First-principles data

Cr₄Ru in #87, biaxial ε∥ = -1%, (001) plane | hybrid DFT (HSE06) | volume 11.5 Å³ per atom
TaRu₄CN₄ in #156, in the unit cell of TaMo₄CN₄ | AM05 | calculated band gap 0.00 eV
HfSn₂Se₆ in #148, uniaxial strain ∥ [112̄0]: +3.6%, transverse dimensions constant | r²SCAN+D3(BJ) | mean distance to the nearest neighbour 2.705 Å | shortest distance from Hf to its first shell of neighbours 2.702 Å | longest distance from Hf to its first shell of neighbours 2.743 Å
Hf₂MoIn in #123 | DFT (PBEsol) | lowest optical phonon at the zone centre (negative if imaginary) 91.99 cm⁻¹ | resistivity from phonons at 300 K (in the basal plane) 25.94 μΩ cm | resistivity from phonons at 300 K (along c) 38.45 μΩ cm | electron-phonon coupling constant λ 0.475 | electrons' mean free path at 300 K 6.049 nm
YSbS₃ in #11 | DFT (r2SCAN) | hole mass (harmonic mean over directions) 0.721 m_e
Zr₂RuSi₂ in #71, uniaxial strain ∥ [001]: +1%, transverse dimensions constant | PET-OMat-S (machine-learned potential) | lowest optical phonon at the zone centre (negative if imaginary) 147.7 cm⁻¹
CsMgSbBr₆ in #149, pressurized to 6 GPa | PET-OMat-S (machine-learned potential) | lowest optical phonon at the zone centre (negative if imaginary) -44.10 cm⁻¹
TiNbCu₂ in #123 | DFT (LDA) | density of states within about 0.2 eV of the Fermi level 0.920 states/eV per atom | mean Fermi velocity 4.246 10⁵ m/s
wurtzite beryllium oxide in #186, biaxial ε∥ = -2%, (101̄0) plane | rMS-RPBEl | energy relative to the unstrained cell 9.006 meV/atom | mean in-plane stress, positive in tension -10.20 GPa
Pb₂Nb₂O₇ in #12 | optPBE-vdW (remark: doubtful: it relaxed to a cell whose proportions differ from the given one's by over 8%) | lowest optical phonon at the zone centre (negative if imaginary) -42.58 cm⁻¹
ScZn2 in P6/mmm | hybrid DFT (HSE06) | density of states within about 0.2 eV of the Fermi level 0.471 states/eV per atom | mean Fermi velocity 6.420 10⁵ m/s
CdZn₂SSe₂ in #8, uniaxial strain ∥ [100]: +3%, transverse dimensions constant | DFT (PBEsol) | energy relative to the unstrained cell 6.893 meV/atom | uniaxial stress, positive in tension 3.156 GPa
NaLiBe₂P₂ in #164 | DFT (r2SCAN) | bulk modulus 56 GPa
Rh₂Ni₂AsP in #99 | DFT (PBEsol) | resistivity times mean free path, ρλ (in the basal plane) 26.34 10⁻¹⁶ Ω m² | resistivity times mean free path, ρλ (along c) 38.95 10⁻¹⁶ Ω m² | Poisson's ratio (Hill average) 0.340 | longitudinal speed of sound in a polycrystal 5.952 km/s | transverse speed of sound in a polycrystal 2.931 km/s | elastic Debye temperature 424.7 K
VFeCoGe in F-43m, on the lattice of VFeCoSi | DFT (LDA) | net moment 0.47 μB per atom [experiment: unstrained VFeCoGe (alloy, Im-3m): saturation moment per atom = 0.4481 μB (100 K, magnetization isotherm to 3 T)]
PtCuAsS2 in Cmc21 | DFT (PBEsol) | volume 17.2 Å³ per atom [experiment: volume = 17.45 Å³/atom (diffraction)]
MgGdPtGe₂ in #119 | DFT (r2SCAN) | elastic constant C13 72.97 GPa | elastic constant C33 188.3 GPa | elastic constant C44 65.60 GPa | largest spin moment on one atom 7.087 μB | Poisson's ratio (Hill average) 0.269 | longitudinal speed of sound in a polycrystal 4.452 km/s
MgS (magnesium sulfide) in #119, in the unit cell of MnS | DFT (r2SCAN) | calculated band gap 4.20 eV
Ga₂Al₃P₃As₂ in #160, biaxial ε∥ = +0.5%, (0001) plane | DFT (r2SCAN) | static permittivity 10.8
Co₂Si (dicobalt silicide) in #189 | PBEsol+SOC | density of states within about 0.2 eV of the Fermi level 0.920 states/eV per atom | largest spin moment on one atom 1.040 μB | largest orbital moment on one atom, in size 0.059 μB
YHf₂NbO₈ in #82 | hybrid DFT (HSE06) | energy of formation -3.41 eV per atom
Mg₂GeSiP₄ in #82 | DFT (r2SCAN) | static permittivity 10.4
double perovskite barium indium tantalate | DFT (PBEsol) | density 7.808 g/cm³ | mean distance to the nearest neighbour 2.191 Å | lattice constant a 8.276 Å | mean distance from the In site to its 6 nearest neighbours 2.152 Å [experiment: a = 8.296 Å]
RbClF₂ in #166 | DFT (r2SCAN) | lowest optical phonon at the zone centre (negative if imaginary) 62.62 cm⁻¹ | mean electronic relative permittivity 2.008 | long-wavelength refractive index (mean over directions) 1.417 | birefringence (extraordinary less ordinary index) 0.236